According to GW (G0W0@r2SCAN), C5RuSe5 in C2/c has a calculated band gap of 2.18 eV.
According to HSE06+D3(BJ), MoSeTe in P-3m1, no. 164 has a calculated band gap of 0.80 eV.
At the SCAN level, barium gold hafnium sulfide (BaAu2HfS4) in I222, no. 23 (in the BaAu2HfSe4 lattice) shows a calculated band gap of 1.80 eV.
According to HSE06, intermetallic MnRuNi2Al4 in P4/mmm, no. 123 has a calculated band gap of 0.00 eV.
At the vdW-DF level, Mg2Hg2S3Te in R3m, no. 160 shows a calculated band gap of 0.00 eV.
At the r2SCAN+rVV10 level, Ge3Te4 in R-3m (at 1 GPa) shows a calculated band gap of 0.00 eV.
According to PBE0, lutetium sulfide (Lu2S3) in R-3m, no. 166 has a calculated band gap of 3.73 eV. Experiment gives Lu2S3 (R-3c) a band gap of 3.2 eV.
At the OFR2 level, C10H2F4O2Te in P-1, no. 2 shows a calculated band gap of 2.58 eV.
At the M06-SX level, gallium selenide (GaSe) in Fm-3m, no. 225 shows a calculated band gap of 0.00 eV. Experiment gives GaSe (layered) a band gap of 2.05 eV.
At the PBEsol+DMFT level, TiMn2Se6 in P-3m1 shows a calculated band gap of 0.00 eV.
According to HSE06, calcium gallium oxide (CaGa4O7) in C2/c, no. 15 (uniaxially strained by +1.6% along [100]) has a calculated band gap of 4.45 eV.
At the HSE06 level, In6BAs7 in R3m, no. 160 shows a calculated band gap of 0.00 eV.